Crystal & Symmetry & experimental value & Functional & Mean atomic volume [Å³ per atom] \\
\hline
YMnW2O8 & Pc & - & r²SCAN+U & 12.1 \\
tetragonal NaErS2 & I41/amd & NaErS2 (R-3m): volume 22.37 Å³/atom (diffraction) & r²SCAN+rVV10 & 21.3 \\
CsYHgS3 & Cmcm & - & HSE06+D3 & 27.0 \\
monoclinic Ag2Cd3Cl8 & C2/m & - & r²SCAN+rVV10 & 24.2 \\
orthorhombic CdInAsS & Pmn21 & - & r2SCAN & 26.9 \\
rhombohedral Ca12Bi7InGe12O48 & R-3 & - & r²SCANh & 13.4 \\
triclinic Li24RuNb7O28 & P1 & - & HSEsol & 9.4 \\
triclinic Zn8Ti7MoN16 & P1 & - & r²SCANh & 12.0 \\